Computed values

Task: estimate the HSE06 hybrid DFT result for rhombohedral Cd3O6Y2 in R3m, rhombohedral (in the unit cell of Mg3Y2O6).
Answer: computed band gap 2.25 eV

Task: estimate the DFT (PBEsol) result for scheelite-type CaO4W.
Answer: lattice constant a 5.234 Å, lattice constant c 11.25 Å, density 6.204 g/cm³ and mean distance to the nearest neighbour 1.904 Å
As measured, it has a = 5.243, c = 11.374 Å (diffraction) and a density of 6.1 g/cm³ (scheelite, synthetic).

Q: What does PBEsol+DMFT give for tetragonal FeNiPt6 in P4/mmm, tetragonal (under biaxial strain of +4.5% in the (001) plane, other dimensions fixed)?
A: The computed band gap is 0.00 eV.

Task: estimate the DFT (PBEsol) result for In2Sn7 in P-31m.
Answer: formation energy -0.01 eV per atom